Computed values

Crystal	Space group	System	Method	Remark	Result	expt.
Zn2HfSe4	I-42m	-	SevenNet-0 (machine-learned potential)	-	E_form -0.82 eV atom⁻¹	-
Sr2HFBr2	P-4m2	-	HSE06	-	volume per atom 22.1 Å^3/atom	-
Mg2Cd5Se2Te5	R3m	-	r2SCAN	-	calculated lowest direct bandgap 0.922 eV	-
TiNi7	P-6m2	-	PBEsol	-	bulk modulus B_0 221 GPa	-
CoAsO4	Pnc2	-	r2SCAN+rVV10	doubtful: two programs disagree under rev-vdW-DF2	hole conductivity effective mass (directional harmonic mean) 2.760 mₑ; ΔE relative to P2/m -38.54 meV per atom	-
Ga4AlBN6	R3	-	PET-OMat-S+D3(BJ) (machine-learned potential)	without LO-TO splitting	ω_max(Γ) 791 cm^-1	-
Ag3AuIn8	I4/m	-	PET-MAD-S 1.6 (machine-learned potential)	-	bulk modulus B_0 55 GPa	-
SrPdFeF6	P-31c	-	r2SCAN	-	highest spin magnetic moment among all atomic sites 4.230 Bohr magnetons	-
PbCdSe2	P3m1	at a pressure of 2 GPa	r2SCAN	-	volume per atom 32.0 Å^3/atom	-
Si4AsN3O2	Cc	P1 chemical order, 31% hetero-pairs	SCAN	-	electron effective mass 2.11 mₑ	-
tetragonal Pt2Si	-	biaxially strained by +2.4% in the (100) plane	PET-OMat-S (machine-learned potential)	-	strain energy 10.05 meV per atom; avg. in-plane stress (+ = tension) 4.238 GPa	-
TiIr2Al	Fm-3m	-	HSE06	-	volume per atom 14.2 Å^3/atom	-
Co5Cu2Al7	P4/mmm	-	MACE-MPA-0 (machine-learned potential)	-	volume per atom 12.0 Å^3/atom	-
Bi3S3O2	I4/mmm	-	r2SCAN+D3(BJ)	-	E_form -0.88 eV atom⁻¹	-
γ-Ni2SiO4	-	-	MVS	-	highest spin magnetic moment among all atomic sites 1.674 Bohr magnetons	Ni2SiO4 (Pnma): ordered moment 2.03 μB (for Ni, 2 K, neutron powder diffraction)
Hf3Co2Ir2Si5	Pmm2	-	MACE-MPA-0 (machine-learned potential)	-	bulk modulus B_0 168 GPa	-